Calculated properties

crystal	space group	case	theory	remark	result	experimental value
Pb3P4	P-43m	-	DFT-LDA	doubtful: this method may have relaxed the cell to another structure than the given one	density of states within about 0.2 eV of the Fermi level 0.651 states/eV per atom	-
YNiSb	F-43m	(001) plane strained biaxially by +1.6%, remaining dimensions unchanged	SCAN	-	calculated band gap 0.35 eV	-
SrRuO3	P63mc	-	MACE-MPA-0 (machine-learned potential)	-	elastic constant C11 101.9 GPa; elastic constant C12 45.06 GPa; elastic constant C13 14.47 GPa; elastic constant C33 189.7 GPa; elastic constant C44 -9.08 GPa	-
Mg2ZrRh4Ge	P4/mmm	-	HSE	-	volume 14.8 Å³ per atom	-
AuAlTiSe4	I-4	-	r²SCAN	-	median energy of the optical transitions 3.113 eV	-
C4H7BrClNS2	Cc	-	HSE06+D3	-	shortest distance from H to its first shell of neighbours 1.086 Å; longest distance from H to its first shell of neighbours 1.095 Å	-
CeIr3	R-3m	-0.8% strain applied along the [11-20] axis	r²SCAN	-	density 16.71 g/cm³; mean transverse strain 0.322 %	-
TeSe3O8	Pm	uniaxial ε_[010] = +2%, ε_⊥ = 0	rev-vdW-DF2	-	onset of strong absorption (10 per μm) 3.652 eV; reflectance at 589 nm 17.25 %; refractive index at 589 nm 2.420; extinction coefficient at 589 nm 0.000; refractive index at 193 nm 1.692; extinction coefficient at 193 nm 1.591	-
Pb2SnZnSe4	Pm	-	GLLB-SC	-	calculated band gap 1.09 eV	-
V2Fe2PtNi3	I4mm	at the lattice parameters of Mn2Fe2PtNi3	GGA-PBEsol	-	mean distance to the nearest neighbour 2.480 Å; mean distance from the V site to its 12 nearest neighbours 2.539 Å	-
Rb2PbBr2I2	I4/mmm	-	r²SCAN	-	volume 46.0 Å³ per atom	-
Pd2AgCu3	P4/mmm	-	r²SCAN	-	volume 13.6 Å³ per atom	-
Fr2NiF6	Fm-3m	-	r²SCAN	-	volume 20.7 Å³ per atom	-
delafossite AgAlO2	R-3m	+0.75% uniaxial strain along [11-20]	HSE	-	volume 11.1 Å³ per atom	unstrained AgAlO2 (P63/mmc): volume 11.09 Å³/atom (diffraction)
La2Rh3Cd	R-3m	-	GGA-PBEsol	-	lowest optical phonon at the zone centre (negative if imaginary) 44.37 cm⁻¹	-
SnGeO4	-	sheet	HSE	-	calculated band gap 4.64 eV	-
Mn3Pt	Pm-3m	-	SevenNet-l3i5 (machine-learned potential)	not the ground state	volume 12.4 Å³ per atom	-
LaNiSnSi	Cmcm	-	PBEsol+DMFT	-	largest lasting moment of a d shell in the paramagnet 0.054 μB; largest instantaneous moment of a d shell 0.984 μB; mass enhancement of the quasiparticles 1.097	-
CuNbMo14	Cmmm	-	r²SCAN	-	volume 15.6 Å³ per atom	-
BaGe2O3	C2/c	at a pressure of 2 GPa	GW (G₀W₀@HSE06)	-	onset of strong absorption (10 per μm) 3.553 eV; reflectance at 589 nm 13.45 %; refractive index at 589 nm 2.158; extinction coefficient at 589 nm 0.000; refractive index at 193 nm 1.896; extinction coefficient at 193 nm 0.869	-
Hf2FeCd	P4/mmm	-	PBEsol+SOC	-	calculated band gap 0.00 eV	-
Ni2SnSb	P-6m2	+2.25% biaxial strain in the (11-20) plane	DFT-LDA	-	density of states within about 0.2 eV of the Fermi level 0.533 states/eV per atom; mean Fermi velocity 6.042 10⁵ m/s	-
NaAgBaMnV2O8	P3m1	-	r²SCAN	-	net magnetic moment 0.36 μB per atom	-
PuCo2	Fd-3m	-	r²SCAN	doubtful: the cell is unstable against strain in DFT	bulk modulus 135 GPa	-